DFT results

r2SCAN and r2SCAN+rVV10 gives CaAl2Si2-type BaMg2As2 (#164) an ε∞ of 7.84, an ionic contribution to the dielectric constant of 6.32, a refractive index of 2.80, a birefringence Δn of 0.044, a reflectance in the transparent region below the gap of 0.224 and an αe of 22.2 Å³ per formula unit.
HSE06 predicts that BaGdZn3GaO7 (P63mc) has an ε∞ of 3.57, a refractive index of 1.89, a birefringence Δn of 0.002, a reflectance in the transparent region below the gap of 0.095 and an αe of 20.1 Å³ per formula unit.
r²SCAN predicts that calcium carbide (#71) has an ε∞ of 3.65, an ionic contribution to the dielectric constant of 5.18, a refractive index of 1.91, a birefringence Δn of 0.252, a reflectance in the transparent region below the gap of 0.098 and an αe of 5.50 Å³ per formula unit. Experimentally, CaC2 (orthorhombic) has a size of the birefringence of 0.05. Experimentally, CaC2 (tetragonal, I4/mmm) has a refractive index of 1.75 (at 589 nm, 298 K).
r²SCAN predicts that Li3AuS2 (#72) has an ε∞ of 5.04, an ionic contribution to the dielectric constant of 4.10, a refractive index of 2.25, a birefringence Δn of 0.068, a reflectance in the transparent region below the gap of 0.147 and an αe of 14.1 Å³ per formula unit.
HSE06 gives Sr2CaS3 (Immm) an ε∞ of 4.30, a refractive index of 2.07, a birefringence Δn of 0.001, a reflectance in the transparent region below the gap of 0.122 and an αe of 19.3 Å³ per formula unit.
HSE06 gives Ge(SO3)2 (P21/c) an ε∞ of 2.95, a refractive index of 1.72, a birefringence Δn of 0.104, a reflectance in the transparent region below the gap of 0.070 and an αe of 11.0 Å³ per formula unit.
r2SCAN and HSE06 gives Dy3NiGaS7 (P63) an ε∞ of 6.59, an ionic contribution to the dielectric constant of 8.28, a refractive index of 2.57, a birefringence Δn of 0.057, a reflectance in the transparent region below the gap of 0.193 and an αe of 37.7 Å³ per formula unit.
r²SCAN predicts that magnesium dimolybdate (#14) has an ε∞ of 3.01, an ionic contribution to the dielectric constant of 2.85, a refractive index of 1.74, a birefringence Δn of 0.114, a reflectance in the transparent region below the gap of 0.072 and an αe of 15.2 Å³ per formula unit.
r2SCAN+U and HSE06 gives CsVO(PO4) (#19) an ε∞ of 2.58, an ionic contribution to the dielectric constant of 2.85, a refractive index of 1.61, a birefringence Δn of 0.049, a reflectance in the transparent region below the gap of 0.054 and an αe of 11.4 Å³ per formula unit.
r²SCAN gives Na3Y3(BO3)4 (#186) an ε∞ of 2.62, an ionic contribution to the dielectric constant of 5.83, a refractive index of 1.62, a birefringence Δn of 0.003, a reflectance in the transparent region below the gap of 0.056 and an αe of 25.2 Å³ per formula unit.
r2SCAN and r2SCAN+rVV10 predicts that cesium antimony bromide (#164) has an ε∞ of 4.27, an ionic contribution to the dielectric constant of 6.73, a refractive index of 2.07, a birefringence Δn of 0.017, a reflectance in the transparent region below the gap of 0.121 and an αe of 63.9 Å³ per formula unit.
HSE06 predicts that Sr2ScF7 (P21/c) has an ε∞ of 2.27, a refractive index of 1.51, a birefringence Δn of 0.007, a reflectance in the transparent region below the gap of 0.041 and an αe of 9.67 Å³ per formula unit.
r2SCAN and r2SCAN+rVV10 predicts that Ba8Sb4H2O (#139) (remark: has imaginary modes) has an ε∞ of 8.05, a refractive index of 2.84, a birefringence Δn of 0.081, a reflectance in the transparent region below the gap of 0.229, an αe of 84.9 Å³ per formula unit and a largest ωLO among the polar modes of 896 cm^-1.
r²SCAN gives SnNb2O6 (C2/c) an ε∞ of 6.22, an ionic contribution to the dielectric constant of 99.8, a refractive index of 2.49, a birefringence Δn of 0.290, a reflectance in the transparent region below the gap of 0.183 and an αe of 17.8 Å³ per formula unit.
r2SCAN and HSE06 predicts that Sr2Cu2US5 (#12) has an ε∞ of 6.10, an ionic contribution to the dielectric constant of 8.09, a refractive index of 2.47, a birefringence Δn of 0.232, a reflectance in the transparent region below the gap of 0.180 and an αe of 32.7 Å³ per formula unit.
HSE06 predicts that RbSb2 (C2/m) has an ε∞ of 7.73, a refractive index of 2.78, a birefringence Δn of 0.887, a reflectance in the transparent region below the gap of 0.222 and an αe of 19.8 Å³ per formula unit.
HSE06 gives Na3Mg(CO3)2Cl (Fd-3) an ε∞ of 2.26, a refractive index of 1.50, a birefringence Δn of 0.000, a reflectance in the transparent region below the gap of 0.040 and an αe of 12.1 Å³ per formula unit. Experiment gives it a refractive index of 1.514 (at 589 nm).
r²SCAN gives LiMg2RuH7 (#194) (remark: has imaginary modes) an ε∞ of 3.93, a refractive index of 1.98, a birefringence Δn of 0.172, a reflectance in the transparent region below the gap of 0.109, an αe of 11.8 Å³ per formula unit and a largest ωLO among the polar modes of 1808 cm^-1.
HSE06 predicts that BaLaSe2F (#129) has an ε∞ of 4.85, a refractive index of 2.20, a birefringence Δn of 0.063, a reflectance in the transparent region below the gap of 0.141 and an αe of 18.8 Å³ per formula unit.
HSE06 predicts that RbSbB2O6 (#31) has an ε∞ of 2.70, a refractive index of 1.64, a birefringence Δn of 0.064, a reflectance in the transparent region below the gap of 0.059 and an αe of 11.5 Å³ per formula unit.
HSE06 predicts that NpH3CPO5 (#2) has an ε∞ of 2.66, a refractive index of 1.63, a birefringence Δn of 0.088, a reflectance in the transparent region below the gap of 0.057 and an αe of 12.2 Å³ per formula unit.
HSE06 predicts that CsAs3O8 (#15) has an ε∞ of 2.94, a refractive index of 1.71, a birefringence Δn of 0.043, a reflectance in the transparent region below the gap of 0.069 and an αe of 16.6 Å³ per formula unit.
r²SCAN predicts that cesium triborate (#19) has an ε∞ of 2.44, an ionic contribution to the dielectric constant of 3.40, a refractive index of 1.56, a birefringence Δn of 0.043, a reflectance in the transparent region below the gap of 0.048 and an αe of 9.53 Å³ per formula unit. Measurements on it find a size of the birefringence of 0.059 (single crystal, approximate).
r²SCAN gives CoSb2-type rhodium diphosphide an ε∞ of 19.2, an ionic contribution to the dielectric constant of 5.95, a refractive index of 4.38, a birefringence Δn of 0.125, a reflectance in the transparent region below the gap of 0.394 and an αe of 9.29 Å³ per formula unit.